DFT results

At the DFT (LDA) level, NiAs-type molybdenum mononitride (biaxially strained by -0.5% in the (0001) plane) shows a D(E) averaged from about 0.2 eV below to about 0.2 eV above E_F of 0.465 states/eV per atom and an average band velocity magnitude at E_F of 6.997 10⁵ m/s. In the lab, KYS2 (R-3m) shows a volume of 25.54 Å³/atom (293 K, diffraction). According to DFT-PBE, rhombohedral KYS2 (R-3m) has a volume of 26 Å³/atom. At the DFT-PBEsol level, trigonal GeSi3O8 (P3) ([1-100] axis strained by -4.5%, remaining dimensions unchanged) shows an average nearest-neighbor distance of 1.630 Å, a smallest first-neighbour distance of germanium of 1.727 Å and a d_max from Ge to its first coordination shell of 1.745 Å. When unstrained Cr2O3 (R-3c) is measured, the volume is 9.64 Å³/atom (298 K, diffraction). At the rigid-ion Morse (force field) level, corundum-type chromium(III) oxide (biaxially strained by -1% in the (0001) plane) shows a volume of 10 Å³/atom. According to PBE+D3, rhombohedral ZnAl (R-3m) has a volume of 15 Å³/atom. According to DFT-PBE, trigonal Sn3STe2 (P3m1) (P3m1-ordered, unlike-pair fraction 33%) has a volume of 30 Å³/atom. According to WC, PtSTe (F-43m) has a G_H of 21.36 GPa, a polycrystalline Young's modulus (Hill) of 55.91 GPa, an elastic modulus C11 of 68.60 GPa, an elastic modulus C12 of 38.75 GPa and an elastic modulus C44 of 27.16 GPa. At the DFT-PBE level, In2GaAl3Sb6 (P3m1) shows an enthalpy of formation of -0.1 eV/atom. When C (Fd-3m) at ambient pressure is measured, the shear modulus is 535.7 GPa (295 K, Voigt-Reuss-Hill average of measured elastic constants). When C (diamond, Fd-3m) at ambient pressure is measured, the Young's modulus is 1200 GPa (298 K), the C11 is 1076 GPa (300 K), the C12 is 125 GPa (300 K) and the C44 is 576 GPa (300 K). At the DFT-PBE level, cubic carbon (C) (Fd-3m) (pressurized to 8 GPa) shows a G_H of 534.5 GPa, a polycrystalline Young's modulus (Hill) of 1159 GPa, an elastic modulus C11 of 1093 GPa, an elastic modulus C12 of 149.6 GPa and an elastic modulus C44 of 581.3 GPa. At the PET-OMat-S (machine-learned potential) level, rhombohedral In3GaAs2Sb2 (R3m) (+0.5% strain applied along the [11-20] axis) shows a strain energy E_s of 0.116 meV atom⁻¹ and a tension-positive uniaxial stress of 0.260 GPa. At the HSE06@PBE level, a two-dimensional crystal of AlNbAs2Br2 shows a computed band gap E_g of 1.1 eV. At the DFT-PBEsol level, orthorhombic CaVCrO4 (Imma) shows an enthalpy of formation of -2.4 eV/atom.